crystal  symmetry  case  theory  remark  result  experiment
rhombohedral As2Mg3N2Y2  R-3m  -  r2SCAN+rVV10  -  formation energy -1.00 eV per atom  -
Cs5Ge2TeS6  P21/c  -  r2SCAN  -  formation energy -1.13 eV per atom  -
cubic H6RuSr2  Fm-3m  -  r2SCANh  -  volume 12.1 Å³ per atom  volume = 12.19 Å³/atom (diffraction)
tetragonal CuNi5Pd2  P4/mmm  -  PBEsol  the magnetic order is undecided  largest atomic moment 0.72 μB; magnetisation 0.44 T; size of the spin polarisation at Fermi level 75 %; lead of parallel spins over the best other order 1 meV per magnetic atom  -
cubic Au3Cs4Sn  I-43m  -  r2SCAN  -  net magnetic moment 0.00 μB per atom  -
tetragonal CoMnPaSi2  P4/nmm  -  r2SCAN  -  net magnetic moment 0.60 μB per atom  -
Li2VMo3N6  P63/mcm  -  r2SCAN  -  volume 9.1 Å³ per atom  -
monoclinic Bi2GeSe5  P2_1/m  -  r2SCAN+rVV10  -  formation energy -0.35 eV per atom  -
monoclinic BaNbSe5Zr  C2/m  -  r2SCAN  -  density 5.46 g/cm³; energy above competing phases 124 meV/atom; cohesive energy 4.82 eV/atom; states at Fermi level 0.09 per eV per atom  -
trigonal CaRb3Te7Y3  P3m1  -  BEEF-vdW  -  formation energy -1.43 eV per atom  -
monoclinic CaGa2O5Pt  P2_1/m  -  r2SCAN  -  volume 11.3 Å³ per atom  -
rhombohedral CaO2V  R-3m  -  r2SCAN  -  gain of a spin spiral over the lowest collinear order 4.1 meV per magnetic atom; twist of the spin spiral 369 ° per nm; period of the spin spiral 10 Å; angle from collinear of the spiral's nearest spins that turn 61 °  -
tetragonal LiO4SiV  P4_122  -  r2SCAN+U  -  formation energy -2.75 eV per atom  -
triclinic NSc2Ta2  P-1  -  r2SCAN  -  calculated band gap 0.00 eV  -
trigonal AlCo3Hf2  P-3m1  -  r2SCAN  -  density 10.80 g/cm³; energy above competing phases 19 meV/atom; cohesive energy 5.57 eV/atom; states at Fermi level 0.29 per eV per atom  -
Mg3Sb2  I41/acd  -  r2SCANh  -  net magnetic moment 0.00 μB per atom  -
V2Fe4SnGe  P4/mmm  double counting: fixed, bands: pbesol, kelvin: 600  PBEsol+DMFT at 600 K with a fixed double counting  -  magnetic ions' share of the states at the poorer edge of the gap by DMFT, taken as 0 if there is no gap or a wide band sets it 0.00 %  -
In2AlO4  P-1  -  r2SCAN  -  density 6.04 g/cm³; energy above competing phases 99 meV/atom; cohesive energy 5.01 eV/atom  -
trigonal In2PtTe5  P-3m1  -  r2SCAN+rVV10  -  formation energy -0.38 eV per atom  -
monoclinic CaGaSb2  C2/m  -  r2SCAN  -  volume 28.5 Å³ per atom  -
monoclinic O10Y6  P2_1/c  -  r2SCAN  -  volume 13.3 Å³ per atom  -
triclinic CrO7RuSb  P1  -  r2SCAN+U+rVV10  the magnetic order is undecided  net magnetic moment 0.00 μB per atom  -
tetragonal Fe3MnV4  P-4m2  -  r2SCAN  -  shear modulus 66 GPa; Young's modulus 173 GPa  -
Al3RhO6  P21/c  (20-1) surface  r2SCAN+rVV10  -  surface energy 1.40 J/m²  -